## titanium monosilicide (TiSi) in Cmmm, No. 65, +3% (001) biaxial strain
PBE results
average volume per atom: 15.2 Å³ per atom

## ordered Ga₂Se₀.₅Te₂.₅ in Cm, No. 8, external pressure of 4 GPa
vdW-DF2 results
average volume per atom: 29.3 Å³ per atom

## Sn3Si in P-4m2, -3% biaxial strain in the (100) plane
LDA results
average volume per atom: 28.7 Å³ per atom

## wurtzite aluminium nitride, external pressure of 12 GPa
CHGNet 0.3.0 (machine-learned potential) results
average volume per atom: 10.0 Å³ per atom
observed: AlN (P63mc) at ambient pressure: volume = 10.43 Å³/atom (diffraction)

## ordered Na₀.₅Li₀.₅Cl in R3̄m, No. 166
PET-OMat-S (machine-learned potential) results
average volume per atom: 20.0 Å³ per atom

## InHF₂ in P4/mmm, No. 123, +3% (001) biaxial strain
PBE results
average volume per atom: 17.7 Å³ per atom

## L12 Ni3Ge in Pm-3m
LDA results
average volume per atom: 10.6 Å³ per atom

## GeHf₅N₈ in Pm, No. 6
PET-OMat-S+D3(BJ) (machine-learned potential) results
average volume per atom: 15.2 Å³ per atom

## InGaPSb in R3m, +2.25% uniaxial strain along [0001]
SevenNet-l3i5 (machine-learned potential) results
average volume per atom: 28.4 Å³ per atom

## Na₃Cl₂I in P3̄m1, No. 164, +2.4% (0001) biaxial strain
LDA results
average volume per atom: 24.2 Å³ per atom

## LaScAl₂O₆ in P3̄m1, No. 164
MACE-MPA-0 (machine-learned potential) results
average volume per atom: 12.0 Å³ per atom

## Ge₃Hf₃N₈ in P6̄, No. 174, external pressure of 10 GPa
PBE results
average volume per atom: 13.7 Å³ per atom

## ordered Ga₀.₇₅Al₀.₂₅N in P3m1, No. 156
LDA results
average volume per atom: 10.9 Å³ per atom

## ZB indium monophosphide, +2.4% (110) biaxial strain
GFN1-xTB (tight binding) results
average volume per atom: 27.4 Å³ per atom
observed: unstrained InP (F-43m): volume = 25.41 Å³/atom (diffraction)

## Pr2O3 in P-3m1
MACE-MPA-0 (machine-learned potential) results
average volume per atom: 16.1 Å³ per atom
observed: Pr2O3 (P321): volume = 15.40 Å³/atom (diffraction)

## scandium monotelluride (ScTe) in Fm3̄m, No. 225
r2SCAN+SOC results
average volume per atom: 25.5 Å³ per atom
observed: ScTe (P63/mmc): volume = 24.71 Å³/atom (293 K, diffraction)

## SnSi₂Ge₃ in I4̄m2, No. 119
LDA results
average volume per atom: 22.6 Å³ per atom

## AlBNP in P3m1, No. 156, -2% (0001) biaxial strain
PBE results
average volume per atom: 11.2 Å³ per atom

## Ga3AlAsP2Sb in Pm
GFN1-xTB (tight binding) results
average volume per atom: 23.7 Å³ per atom

## NiAg3 in Cmmm
PET-OMat-S (machine-learned potential) results
average volume per atom: 16.0 Å³ per atom

## body-centered cubic gold
LDA results
average volume per atom: 16.7 Å³ per atom
observed: Au (Fm-3m): volume = 16.96 Å³/atom (diffraction)

## ordered Cd₀.₅Zn₀.₅O in P3m1, No. 156, -0.75% (0001) biaxial strain
PBEsol results
average volume per atom: 13.8 Å³ per atom

## ordered Ge₀.₂₅Si₀.₇₅ in Fmm2, No. 42
GFN1-xTB (tight binding) results
average volume per atom: 23.7 Å³ per atom

## K2OsI5Br in I4mm
SevenNet-l3i5 (machine-learned potential) results
average volume per atom: 39.3 Å³ per atom

## CdSbSnBr in Pmmn, No. 59
PBEsol results
average volume per atom: 27.3 Å³ per atom

## ZrCuSiAs in P4/nmm, No. 129
PBE results
average volume per atom: 16.5 Å³ per atom

## GaAlN2 in P3m1
PET-OMAD-S (machine-learned potential) results
average volume per atom: 10.9 Å³ per atom

## ordered TiNb₀.₅Ta₀.₅Si₂ in Pmmm, No. 47, +1.6% (010) biaxial strain
PET-OMAD-S (machine-learned potential) results
average volume per atom: 15.2 Å³ per atom

## NbSnS₂ in P6₃/mmc, No. 194, external pressure of 1.5 GPa
r2SCAN results
average volume per atom: 20.6 Å³ per atom
observed: NbSnS2 (P63/mmc) at ambient pressure: volume = 20.78 Å³/atom (diffraction)

## B₆N₅P in Cm, No. 8
rev-vdW-DF2 results
average volume per atom: 10.8 Å³ per atom

## PbGe₄Si₇ in Cm, No. 8
GFN1-xTB (tight binding) results
average volume per atom: 24.1 Å³ per atom

## VNb in P2₁/m, No. 11
PBE results
average volume per atom: 15.9 Å³ per atom